Computed values

At the SevenNet-0 (machine-learned potential) level, Al4As3Sb [R3m] (at 8 GPa) shows a V/N of 22.5 Å³/atom.
At the CHGNet 0.3.0 (machine-learned potential) level, niobium arsenide [P-6m2] shows a V/N of 17.9 Å³/atom. Experimentally, NbAs (I41md) has a volume of 17.39 Å³/atom (diffraction).
According to PBEsol, anatase HfO2 [I41/amd] (-0.5% biaxial strain in the (001) plane) has a V/N of 13.7 Å³/atom. Experiment gives unstrained HfO2 (P21/c) a volume of 11.53 Å³/atom (diffraction).
According to r2SCAN+rVV10, ordered In0.5Ga0.5N [P3m1] has a V/N of 13.3 Å³/atom.
At the PBEsol level, GeSi2 [Cm] ((001) plane strained biaxially by -0.75%) shows a V/N of 20.8 Å³/atom.
According to PBE+D3(BJ), rhombohedral Bi2Se3 [R-3m] has a V/N of 28.2 Å³/atom. Measurements on it find a volume of 28.38 Å³/atom (diffraction).
At the MACE-MPA-0+D3(BJ) (machine-learned potential) level, ordered Mg0.5Zn0.5In2O4 [F-43m] shows a V/N of 12.9 Å³/atom.
According to r2SCAN, WMoPt3Al7 [P312] ((11-20) plane strained biaxially by -1.5%) has a V/N of 14.8 Å³/atom.
At the MEAM (force field) level, Mg2Al5 [I4/mmm] shows a V/N of 18.3 Å³/atom.
At the PBEsol level, NbRu [P6_3/mmc] shows a V/N of 17.3 Å³/atom. In the lab, NbRu (P4/mmm) shows a volume of 15.21 Å³/atom (diffraction).
At the MACE-MPA-0 (machine-learned potential) level, Ti2CN [Pmmn] (uniaxial strain ∥ [100]: -0.8%) shows a V/N of 9.8 Å³/atom.
At the PBEsol level, hR3-calcium disilicide ((0001) plane strained biaxially by +2.4%) shows a V/N of 22.7 Å³/atom. In experiments on unstrained CaSi2 (P-3m1), the volume is 22.25 Å³/atom (diffraction).